Calculated properties

With DFT-r2SCAN, we obtain for the (11-22) surface plane of AlB2-type HfB2 a surface energy of 3.2 J/m2.
Calculations on Be9Sb2SiTe8 [#115] with DFT-HSE06 yield a computed Eg (direct) of 1.81 eV.
Calculations on Nb2ZrC3 [#164] with isotropic Eliashberg theory in r2SCAN yield an isotropic Eliashberg Tc of 8.3 K.
With DFT-r2SCAN, we obtain for Pt4Cu3Ge [I4/mmm] a compression modulus of 213 GPa.
Experiment gives Ni2B (I4/mcm) a volume of 8.82 Å³/atom (diffraction). Calculations on Ni2B [#140] with r2SCAN, at 300 K with vibrations yield a phonon-corrected volume V at room temperature from the r2SCAN meta-GGA of 8.64 A^3/atom.
Calculations on ZnMgGe2As4 [#17] with r2SCAN+rVV10 yield a ΔEf of 0.1 eV/atom.
With DFT-r2SCAN, we obtain for Sn6FeMn2Zn3N12 [#82] (remark: the magnetic order is undecided) a net spin moment of 0.2 μB per atom.
Calculations on CdHgAs2P2 [#7] with r2SCAN+rVV10 yield a net spin moment of 0.0 μB per atom.
Calculations on Cu5CdSn2Te4Se4 [P-42m] with DFT-PBEsol yield an elastic shear modulus of 19 GPa and a Young's modulus (Y) of 52 GPa.
Calculations on GeSiS4 [#82] with DFT-HSE06 yield a net spin moment of 0.0 μB per atom.
With DFT-r2SCAN, we obtain for La4PtCSe2 [R-3m] a ΔEf of -1.5 eV/atom.
Calculations on Ag3SnGe3SiP6 [Cm] with r2SCAN+rVV10 yield a cell volume per atom of 20 A^3/atom.
Calculations on Ta7Cu3O19 [#2] with r2SCAN+U yield a mass per unit volume of 8.52 g cm⁻³ and an energy relative to competing phases of 18 meV/atom.
Calculations on the (110) surface plane of W3Ta2Ge2Si8 [#139] with r2SCAN+rVV10 yield a surface energy of 2.5 J/m2.
Calculations on TaBO4 [I41/amd] with DFT-HSE06 yield a computed Eg (direct) of 5.29 eV.
With r2SCAN+rVV10, we obtain for Au2SbAsTe2 [#1] an elastic shear modulus of 22 GPa and a Young's modulus (Y) of 54 GPa.
With r2SCAN+rVV10, we obtain for InKBr2 [#11] a compression modulus of 13 GPa.
Calculations on In8As2Se9 [#143] with r2SCAN+rVV10 (remark: without LO-TO splitting) yield a highest Γ-point phonon frequency of 250 cm⁻¹.
With DFT-r2SCAN, we obtain for Y4AlS3 [Pm-3m] a computed band gap Eg of 0.0 eV.
Calculations on CdPd6Rh4Si5 [#6] with DFT-r2SCAN yield a computed band gap Eg of 0.0 eV.
Calculations on the (0001) surface of LiAlP2S6 [P-31c] with r2SCAN+rVV10 yield a valence band maximum below the vacuum level of 6.8 eV.
With Boltzmann equation in PET-MAD, on a structure that the potential relaxed and DFT didn't, we obtain for CuAsS [Pnma] (temperature: 300) a MLIP-BTE ⟨κ_lat⟩ at room temperature of 7.46 W/m·K, a lattice thermal conductivity (LTC) along the highest-LTC direction, MLFF-based BTE, 300 K of 9.22 W/m·K, a lowest principal lattice thermal conductivity (LTC) at room temperature from a phonon BTE calculation with a machine learning potential (MLP) of 6.00 W/m·K, a max/min LTC anisotropy at room temperature (MLIP-BTE) of 1.54, an orientation-averaged phonon thermal conductivity at room temperature excluding phonon-isotope scattering (BTE with MLIP force constants) of 7.50 W/m·K and a MLIP-predicted mean relative line width of the phonon modes at room temperature from the Peierls-Boltzmann equation of 2.15 %.
Calculations on the (121) surface plane of Ga2Li [#74] with DFT-r2SCAN yield a work function φ of 3.9 eV.
Calculations on Bi2RbCs [#4] (temperature: 300) with DFT-HSE06 yield a κL,c (300 K, BTE, HSE06) of 0.14 W/m·K.
Calculations on VO2F [#55] with r2SCAN+U yield a mass per unit volume of 3.11 g cm⁻³ and an energy relative to competing phases of 54 meV/atom.
Calculations on the (011) surface plane of Be8Si3 [#72] with DFT-r2SCAN (remark: perhaps lowered by a distortion) yield a surface energy of 0.4 J/m2.
Calculations on In5CuSe8 [#111] with r2SCAN+rVV10 yield a net spin moment of 0.0 μB per atom.
Calculations on TiPtO4 [#109] (temperature: 300) with r2SCAN+U yield a phonon thermal conductivity κph in the direction where it is highest, from the Boltzmann equation with r2SCAN+U at room temperature of 21.18 W/m·K, an average κL at room temperature without isotope scattering (r2SCAN+U, phonon BTE) of 18.31 W/m·K, a 4-phonon to total scattering rate ratio τ_4ph⁻¹/τ_tot⁻¹ for heat-carrying modes (phonon BTE, r2SCAN+U, 300 K) of 4.8 %, a MFP above which phonons contribute half of κL at room temperature from the Boltzmann transport equation with r²SCAN+U of 72.8 nm, a BTE-calculated LTC along the a axis at room temperature using r2SCAN+U of 16.75 W/m·K and a lattice contribution to the thermal conductivity along b at room temperature (Peierls–Boltzmann equation, r2SCAN with a Hubbard U correction) of 16.75 W/m·K.
With DFT-r2SCAN, we obtain for the (100) surface plane of Sn3Zn2O8 [#12] a surface energy of 0.4 J/m2.
With DFT-r2SCAN, we obtain for Ta3AlN6 [#206] a net spin moment of 0.0 μB per atom.
Calculations on In5Cs3F12 [#229] with r2SCAN+rVV10 yield a current spin polarization (I_maj − I_min)/(I_maj + I_min) of 0.00 %, an RMS Fermi velocity vF,rms of 4.86 10⁵ m/s, a lowest plasma frequency ωp along any direction of 2.54 eV, a product of bulk resistivity and electron mean free path of 37.7 10⁻¹⁶ Ω m², a ρλ along the best axis of 37.7 10⁻¹⁶ Ω m² and a (ρλ)_max (worst axis) of 37.7 10⁻¹⁶ Ω m².
With r2SCAN, from the optical spectrum, we obtain for SrNiH3 [P63/mmc] an ωp,intra of 1.86 eV.